double perovskite La₂NiRuO₆ / MACE-MPA-0 (machine-learned potential) / atomic volume 12.6 A^3/atom; vs lab value: volume 12.28 Å³/atom (diffraction)
Sr2Cu2CoO2S2 in I4/mmm, (100) surface, 5.7 Å film / MACE-MPA-0 (machine-learned potential) / γ_surf 0.65 J/m^2
rhombohedral CdGaAsSe in R3m / r2SCAN / bulk elastic modulus 61 GPa
cubic ErTl in Pm3̄m, (110) face, film thickness 5.3 Å / r2SCAN (remark: doubtful) / WF 3.58 eV
BaRh2GeP in I4mm, (100) surface, 8.0 Å film / vdW-DF3-opt1 (remark: doubtful: it includes the strain energy of another functional's geometry) / γ_surf 1.33 J/m^2
hexagonal Ca₃PdAl₃Ge₂ in P6̄2m, (101̄0) face, film thickness 12.0 Å / HSE06 / density of states within about 0.2 eV of the Fermi energy 0.445 states/eV per atom
monoclinic In₃Al₅P₆Sb₂ in Cm, neutral P vacancy (site 1 of 6), 48 atoms per supercell, pure elements as reference / PET-OMAD-S (machine-learned potential) / energy of formation 3.76 eV
orthorhombic calcium ferrate(IV), (100) face, film thickness 5.3 Å / r²SCAN+SOC / maximum local spin moment 3.197 μB / maximum absolute local orbital moment 0.011 μB